With optB86b-vdW, we obtain for KBaSrLa3Ca6 (space group I4mm) a near-Fermi-level density of states (DOS, window half-width ≈ 0.4 eV) of 1.525 states/eV per atom.

With PBEsol, we obtain for InAl5N4As2 (space group R3) a theoretical bandgap of 0.6 eV.

Calculations on AgCd2GaSe4 (space group I-42m) with r2SCAN yield a harmonic average of the effective mass of holes over crystal directions of 0.277 m₀ and a highest zone-center phonon frequency of the computed cell of 236.1 1/cm.

With r2SCAN+D3(BJ), we obtain for W4S3Se5 (space group P3m1) (under biaxial strain of +1.2% in the (0001) plane) a lattice strain perpendicular to the (0001) planes of -0.463 %.

With HSE03, we obtain for MgTiCu2 (space group P4/mmm) a net magnetization of 0.2 μ_B/atom.

With r2SCAN+D3(BJ), we obtain for Hf2ZrS3Se3 (space group P3m1) a V/N of 24 A^3/atom.

As measured, CuGaI4 (I-4) at ambient pressure has a volume of 35.91 Å³/atom (diffraction). Calculations on CuGaI4 (space group I-4) (at 0.5 GPa) with PBEsol yield a V/N of 34 A^3/atom.

Calculations on AuRhO2 (space group R-3m) with PET-OMAD-S (machine-learned potential) (remark: without LO-TO splitting) yield a highest Γ-point phonon frequency of 637 1/cm.